DFT results

Ge4SSeTe2 (Pm) / rSCAN / hole conductivity effective mass (directional harmonic mean): 0.203 m0
tungsten telluride (WTe₂), two-dimensional crystal / PET-OMat-S (machine-learned potential) / mean 2D Young's modulus: 80.08 N/m
Ga4P3As (P-4m2), -1.6% biaxial strain in the (001) plane / SevenNet-l3i5 (machine-learned potential) / energy difference ΔE with respect to the unstrained lattice: 3.581 meV per atom / average in-plane stress (tensile positive): -1.685 GPa
ordered Sn₀.₂₅Ge₀.₇₅C (P3m1, no. 156) / MACE-MPA-0 (machine-learned potential) / atomic volume: 13 A^3/atom
TiNbGe₂Si₂ (F222, no. 22) / vdW-DF / atomic volume: 16 A^3/atom
TmCoGe (Pnma, no. 62) / PBE / atomic volume: 17 A^3/atom
ordered In₀.₅Ga₀.₂₅Al₀.₂₅As (Pmm2, no. 25) / PBE / modulus of rigidity (Hill average): 30.72 GPa / Young's modulus E in the Hill approximation: 77.57 GPa / νH: 0.263 / empirically predicted hardness HV: 4.638 GPa / longitudinal wave speed cL in a polycrystal: 4.409 km s⁻¹ / transverse wave speed cT in a polycrystalline solid: 2.501 km s⁻¹
tellurium (Te) (Cmmm, no. 65) / PBEsol (remark: doubtful) / atomic volume: 31 A^3/atom [measured: Te (P3121): volume 33.99 Å³/atom (diffraction)]
Chevrel-phase LiMo6Se8 (R-3), -4.5% biaxial strain in the (0001) plane, other dimensions held / PBE / calculated band gap: 0.0 eV [measured: unstrained LiMo6Se8 (R-3): band gap 0 eV (a metal, no gap)]
Cd3MnAs2I2 (P3m1), no spin / PBEsol / a: 4.370 Å / length of lattice vector c: 14.33 Å / theoretical density: 5.574 g cm⁻³ / mean nearest-neighbour (NN) spacing: 2.537 Å
ScInO3 (R3c) / PBEsol0 / calculated smallest direct gap: 5.105 eV
CuSn3O4 (P4mm), +1.5% biaxial strain in the (100) plane / LDA (remark: doubtful) / energy difference ΔE with respect to the unstrained lattice: 1.697 meV per atom
chalcopyrite MgSiN2 (I-42d), -1.2% biaxial strain in the (001) plane / r2SCAN / frequency of the lowest Γ-point optical mode (negative values denote imaginary frequencies): 317.4 cm-1
ordered In₂S₂.₅Se₀.₅ (C2, no. 5), +1.6% (010) biaxial strain / r²SCAN+D4 / calculated band gap: 0.5 eV
Ga₅YN₆ (Cm, no. 8) / HSE06@PBE / calculated band gap: 2.8 eV
TaNbTiN3 (P-6m2) / PBE / calculated band gap: 0.0 eV
monoclinic sodium hexafluoroscandate, +1% (001) biaxial strain / PBEsol / calculated smallest direct gap: 6.872 eV
BiSb3Se4Te2 (Pm), +1.5% biaxial strain in the (001) plane / PBE+D3(BJ) / a: 7.274 Å / lattice parameter b: 4.190 Å / length of lattice vector c: 9.727 Å / theoretical density: 6.622 g cm⁻³ / mean nearest-neighbour (NN) spacing: 2.861 Å / minimum first-shell coordination distance d_min of Se: 2.742 Å
aluminum tribromide (AlBr₃), two-dimensional crystal, same cell size and shape as IrBr₃ / HSEsol / EA: 2.6 eV
Ba₂BiSbO₆ (R3̄, no. 148) / r2SCAN / theoretical density: 7.404 g cm⁻³ / mean nearest-neighbour (NN) spacing: 2.186 Å / a: 6.082 Å / length of lattice vector c: 14.73 Å / smallest separation between any bismuth atom and another atom: 2.321 Å [measured: a = 6.059, c = 14.781 Å (diffraction)]
ordered Mg₀.₂₅Cd₀.₅Zn₀.₂₅Te (Cm, no. 8), +1% [001] uniaxial strain / MACE-MPA-0+D3(BJ) (machine-learned potential) / energy difference ΔE with respect to the unstrained lattice: 0.387 meV per atom / stress along the uniaxial loading direction (positive for tension): 0.382 GPa
TaW₂MoN₄ (P3̄m1, no. 164), (0001) biaxial strain, ε∥ = -2.4%, ε⊥ = 0 / PBE / average DOS within approximately ±0.2 eV of the Fermi level: 0.399 states/eV per atom
titania (TiO₂) (Pnma, no. 62) / MACE-MPA-0+D3(BJ) (machine-learned potential) / atomic volume: 17 A^3/atom [measured: TiO2 (P42/mnm): volume 10.39 Å³/atom (300 K, diffraction)]
LiAuB₂C₂ (P3̄m1, no. 164) / PET-OMat-S (machine-learned potential) / formation enthalpy: 0.0 eV/atom